| Crystal | Space group | Case | Theory | Remark | Result | experiment |
|---|---|---|---|---|---|---|
| monoclinic As₂Se₃ | C2/m | -2% [010] uniaxial strain | PBEsol+D3(BJ) | - | calculated Eg^dir 0.640 eV | unstrained As2Se3 (phase not stated): smallest direct gap 2.2 eV (single crystal, optical absorption and photoconduction) |
| Ti2CoMg | F-43m | on the lattice of Mn2CoMg | PBEsol+SOC | - | net magnetic moment μ 0.27 μB/atom | - |
| tetragonal ZrFe₂In intermetallic | P4/mmm | - | MACE-MPA-0 (machine-learned potential) | - | formation energy 0.02 eV per atom | - |
| PdNi7Si8 | Cm | -1% biaxial strain in the (010) plane | GFN1-xTB (tight binding) | doubtful: it relaxed to a cell whose proportions differ from the given one's by over 8% | atomic volume 14.1 Å3/atom | - |
| cubic BaFeO3 | Pm-3m | -1.2% uniaxial strain along [001] | TM | - | net magnetic moment μ 0.70 μB/atom | unstrained BaFeO3 (cubic perovskite, Pm-3m): saturation moment per atom 0.7 μB (powder, in a saturating field, magnetisation) |
| cubic ordered In₀.₅Ga₀.₅As | Fd3̄m | - | LDA | doubtful: it includes the strain energy of another functional's geometry | energy difference ΔE with respect to the P4/mmm ordered configuration -28.35 meV per atom | - |
| MnPdSeS3 | Cm | on the lattice of MnNiSeS3 | HSE06 | - | maximum local spin moment 3.368 μB | - |
| trigonal Sn₂TiSe₆ (tin titanium selenide) | P3̄1m | - | PET-OMat-S (machine-learned potential) | doubtful: it includes the strain energy of another functional's geometry | formation energy -0.54 eV per atom | - |